First-principles data

cuprite-type Ag₂O; GGA-PBEsol; lattice constant a: 4.715 Å; density: 7.342 g/cm³; mean distance to the nearest neighbour: 2.042 Å [lab value: a = 4.73 Å (cuprite type), density = 7.143 g/cm³]
Ag₃Hg (Pm-3m, No. 221); GGA-PBEsol; density of states within about 0.2 eV of the Fermi level: 0.252 states/eV per atom; mean Fermi velocity: 13.26 10⁵ m/s
Sn₂Si₄C₅Ge (P3m1, No. 156), +1.5% biaxial strain in the (0001) plane; GGA-PBE; calculated band gap: 0.00 eV
ZnMgO₂ (P3m1, No. 156); GGA-PBE (remark: without LO-TO splitting); highest zone-center phonon: 516 cm-1
orthorhombic SnCdO₃; PBE0@PBE; calculated band gap: 2.85 eV [lab value: optical gap = 3.0 eV (at an unstated temperature)]
Pb₂Si₆CGe₇ (P3m1, No. 156), at 1.5 GPa; GGA-PBEsol; density of states within about 0.4 eV of the Fermi level: 0.209 states/eV per atom
W₃Ta₂ (Fmmm, No. 69); r²SCAN; density of states within about 0.2 eV of the Fermi level: 0.559 states/eV per atom
AlGa₂InSb₄ (Pmm2, No. 25), at 6 GPa; r²SCAN; volume: 27.8 Å³/atom
MnAlF5 (Cmcm), spins alternating (001) planes; optB86b-vdW+U; magnetic moment: 0.00 μB/atom
TiSiC₂ (P6₃mc, No. 186); r²SCAN; calculated band gap: 1.20 eV
NaGeI₃ (P2₁/m, No. 11); SCAN (remark: doubtful: it includes the strain energy of another functional's geometry); formation energy: -0.85 eV/atom
Al₄NiIr₂Co (I4mm, No. 107); LDA; calculated band gap: 0.00 eV
Zn2SSe (Pmn21); GGA-PBEsol; volume: 20.7 Å³/atom
TaBiLaKO₆ (P4mm, No. 99); GGA-PBE; hole mass (harmonic mean over directions): 0.878 m_e
Ta₂Hf (Fd-3m, No. 227), on the lattice of HfV2; revPBE; density of states at the Fermi level: 1.706 states/eV per atom
Ga₃P₂As (P3m1, No. 156); HSE06; calculated band gap: 1.68 eV